Calculated properties

Formula  Symmetry  System  Theory  Remark  Result  observed
monoclinic ordered CuInTe1.5S0.5  C2, monoclinic  -  GGA-PBEsol  -  volume 27.1 Å^3/atom  -
tetragonal Cu2AuPd5  I4/mmm, tetragonal  -  WC  -  density of electronic states g(E) within roughly 0.2 eV on either side of the Fermi level 0.886 states/eV per atom  -
antiperovskite SnBa3O  Pm-3m, cubic  -  vdW-DF3-opt1  -  calculated bandgap energy 0.00 eV  -
CsRb3Cl8  Cm  on the lattice of CsRb3Br8  r²SCAN  -  wavenumber of the lowest-lying optical phonon at the Brillouin zone centre (negative if imaginary) 10.78 cm⁻¹; mean electronic dielectric constant ε_∞ 2.509; static refractive index n(0) averaged over directions 1.584  -
Au5Pd  P4/mmm  -  r²SCAN  without LO-TO splitting  highest Γ-point phonon frequency 176 cm⁻¹  -
orthorhombic Zn5Mn  Cmmm, orthorhombic  -  PET-OMat-S (machine-learned potential)  -  G_H 32.06 GPa; Hill Young's modulus E_H 85.08 GPa; polycrystalline Poisson's ratio ν (Hill average) 0.327; longitudinal sound speed in the polycrystalline material 4.104 km s⁻¹; transverse sound velocity v_t of the polycrystalline aggregate 2.081 km s⁻¹; Debye temperature Θ_D from the average sound velocity 286.3 K  -
cubic AlBeB  F-43m, cubic  -  SevenNet-l3i5 (machine-learned potential)  -  volume 10.2 Å^3/atom  -
rhombohedral ordered Hf0.5Zr0.5As0.5P0.5  R3m, rhombohedral  -  r²SCAN  -  density of electronic states g(E) within roughly 0.2 eV on either side of the Fermi level 0.141 states/eV per atom  -
Hf2PtS5Se  P3m1  +1% uniaxial strain along [1-100]  r2SCAN+D3(BJ)  -  average lateral strain -0.244 %  -
monoclinic ZrO2  C2/m, monoclinic  -  HSE06  -  volume 14.7 Å^3/atom  ZrO2 (P21/c): volume = 11.72 Å³/atom (diffraction)
GaAl6P6As  R3m  -  r²SCAN  without LO-TO splitting  highest Γ-point phonon frequency 487 cm⁻¹  -
rhombohedral ordered In0.75Ga0.25Se  R3m, rhombohedral  -1.5% (0001) biaxial strain  evGW0@r2SCAN  -  calculated bandgap energy 1.67 eV  -
trigonal ZnBaOSe  P3m1, trigonal  keeping the BaZnOTe lattice  HISS+SOC  -  calculated bandgap energy 2.76 eV  -
trigonal In3Pd2  P-3m1, trigonal  uniaxial [0001] strain of +1.2%  HSE06  -  calculated bandgap energy 0.00 eV  -
FeIr7  Fm-3m  at 5 GPa  GGA-PBEsol  not the ground state; doubtful  density of electronic states g(E) within roughly 0.2 eV on either side of the Fermi level 1.089 states/eV per atom  -
trigonal ordered AlP0.875As0.125  P3m1, trigonal  keeping the Ga8P7As lattice  optB86b-vdW  -  calculated E_g^dir 2.140 eV  -
tetragonal Ta2Se  P4/nmm, tetragonal  +2.4% [100] uniaxial strain, lateral dimensions fixed  r2SCAN+D3(BJ)  -  wavenumber of the lowest-lying optical phonon at the Brillouin zone centre (negative if imaginary) 42.73 cm⁻¹  -
Mg2BN2Cl  C2/c  -  r²SCAN  -  wavenumber of the lowest-lying optical phonon at the Brillouin zone centre (negative if imaginary) 66.54 cm⁻¹; mean electronic dielectric constant ε_∞ 3.173; static refractive index n(0) averaged over directions 1.781  -
Cs3As2Cl9  P-3m1  -  WC  -  calculated E_g^dir 2.643 eV  -
Ti6Nb4CoPd  I4/mmm  +1% biaxial strain in the (110) plane  MS0  -  volume 16.3 Å^3/atom  -
orthorhombic Ag2SbOF5  Imm2, orthorhombic  -  SG4  -  mean electronic dielectric constant ε_∞ 2.519; static refractive index n(0) averaged over directions 1.587  -
trigonal InNaSe2  P-3m1, trigonal  -  r²SCAN  -  mass per unit volume 5.080 g/cm3; average distance from each atom to its closest neighbor 2.838 angstrom; lattice constant a 3.981 angstrom; c 7.043 angstrom; average nearest-neighbor distance at the 6-coordinate In site 2.777 angstrom  -
hexagonal CuZr6P2  P-62m, hexagonal  -  GGA-PBEsol  -  volume 18.3 Å^3/atom  -
rhombohedral PbCd5SSe5  R3, rhombohedral  -  r²SCAN  without LO-TO splitting  highest Γ-point phonon frequency 239 cm⁻¹  -